At the rVV10 level, monoclinic palladium selenite (PdSeO3) in P21/m (-2.4% biaxial strain parallel to (001)) shows a computed Eg of 0.92 eV. When PdSeO3 (P21/m) is measured, the optical gap is 2.71 eV (nanostructure, 2 layers, UV-vis absorption).

At the LAK level, tetragonal In2AlBN4 in I-4 (uniaxial strain ε = -1% along [110]) shows a computed Eg of 2.13 eV.

According to PBEsol, scheelite calcium tungstate has a computed Eg of 4.09 eV.

According to optB86b-vdW, YAgSn in P-6m2 has a computed Eg of 0.00 eV.

At the HSE12s level, rhombohedral CrPtS2 (chromium platinum sulfide) in R-3m (remark: doubtful: it relaxed to a cell whose proportions differ from the given one's by over 8%) shows a computed Eg of 0.00 eV.

At the HSE06 level, orthorhombic Hf2N2S in Immm (uniaxial ε_[010] = -3.6%, ε⊥ = 0) shows a computed Eg of 3.05 eV.

At the HSE06+D3(BJ) level, hexagonal lead(IV) sulfide (PbS2) in P63mc shows a computed Eg of 0.69 eV.

At the HSE06 level, tetragonal Ca-Cu-Ga-Al compound CaCuGaAl2 in I4mm shows a computed Eg of 0.00 eV.

At the HSE06 level, thortveitite-type lutetium pyrosilicate (-3% biaxial strain parallel to (100)) shows a computed Eg of 6.37 eV. When unstrained Lu2Si2O7 (C2/m) is measured, the optical gap is 7.15 eV (10 K, exciton peak in synchrotron VUV luminescence excitation).

According to GW (G0W0 from r2SCAN), h-boron nitride in P63/mmc (uniaxial strain ε = +1.5% along [1-100]) has a computed Eg of 5.98 eV. As measured, unstrained BN (hexagonal, P63/mmc) has a band gap of 6.0 eV.

At the HISS+SOC level, orthorhombic Ti-Cu-Al compound TiCu4Al in Cmmm shows a computed Eg of 0.00 eV.

According to HSE06, trigonal MgCdSSe in P3m1 has a computed Eg of 2.23 eV.

At the HSE06 level, elpasolite cesium silver bismuth bromide (+0.5% biaxial strain parallel to (001)) shows a computed Eg of 2.21 eV. Experiment gives Cs2AgBiBr6 (double perovskite, Fm-3m) a band gap of 2.19 eV (earlier high-pressure experiment).

At the OFR2 level, CdPbF6 in R-3 (+1.5% biaxial strain in the (0001) plane) shows a computed Eg of 2.44 eV.

According to PBEsol, trigonal Al6PAs2Sb3 in P3m1 (+0.75% biaxial strain parallel to (0001)) has a computed Eg of 0.23 eV.

At the HSE06 level, Sr2CaPd3Si6 in C2/m shows a computed Eg of 0.00 eV.